Ba2CuO2I (P21/m): calculated and measured properties

### Volume
| source | value | notes |
|---|---|---|
| r2SCAN+rVV10 | 27.88 Å³/atom | calculated |
| r2SCAN+U+rVV10 | 27.83 Å³/atom | calculated |
| HSE06 hybrid DFT | 28.73 Å³/atom | calculated |
| r2SCAN meta-GGA | 28.53 Å³/atom | calculated |
| measured | 28.10 Å³/atom | diffraction |